Calculated properties

Au$_2$PPbSb (#38), biaxially strained by +3% in the (001) plane by WC -> theoretical electronic band gap 0.00 eV
MoSe$_4$W, 2D sheet, in-plane ε$_{xx}$ = ε$_{yy}$ = +2.4% by GFN1-xTB (tight binding) -> strain energy per atom 11.95 meV per atom, average in-plane stress (tensile positive) 2.392 N/m
Li$_3$O$_6$SbV$_2$ (#12) by PBE+U -> theoretical electronic band gap 0.95 eV
La$_4$O$_4$SSe (#10), biaxially strained by +2.4% in the (001) plane by PBE -> conduction-band effective mass 1.01 m0
CSi (#194) by PW91 (remark: doubtful: it includes the strain energy of another functional's geometry) -> relative energy vs. the R3m polymorph 832.2 meV per atom
AgGaSTe (Fmmm), at 1 GPa by PBEsol -> DOS near E$_F$ (about ±0.2 eV) 0.574 states/eV per atom
Cu$_4$GaIn$_3$O$_8$ (#164) by PBEsol -> lattice parameter along the a axis 3.214 angstrom, unit cell dimension c 23.05 angstrom, crystallographic density D$_x$ 6.412 g/cm³, mean nearest-neighbour distance 1.904 angstrom
HfSiTa (#62) by PBE -> DOS near E$_F$ (about ±0.4 eV) 0.500 states/eV per atom
MoO$_8$TaV (#8), +2% uniaxial deformation along [001] by PBEsol -> conduction-band effective mass 1.16 m0
Mo$_2$NbS$_8$Ta (#44), biaxially strained by +2% in the (010) plane by PBE+D3(BJ) -> V/N 18.6 A^3/atom
N$_2$OZr$_2$ (#139) by MACE-MPA-0 (machine-learned potential) (remark: without LO-TO splitting) -> highest-frequency Γ mode without LO–TO splitting 686 1/cm
Cd$_2$O$_6$SiTi (#225) by PBEsol -> formation energy from the elements -2.09 eV/atom
NbSe$_4$W (#187) by optB86b-vdW -> formation energy from the elements -0.69 eV/atom
Na$_2$S (#136) by PET-OMat-S+D3(BJ) (machine-learned potential) -> V/N 26.6 A^3/atom [experimental value: Na2S (Fm-3m): volume = 23.39 Å³/atom (diffraction)]
Ru2Ge3 (P-4c2) by HSE06 -> theoretical electronic band gap 0.78 eV [experimental value: band gap = 0.34 eV (tetragonal high-temperature phase, high-temperature phase, gap derived from resistivity, resistivity vs temperature)]
Al$_2$InN$_4$Sc (#10), sheared by +2.4% between the [001] and [010] axes by WC -> theoretical min. direct gap 1.897 eV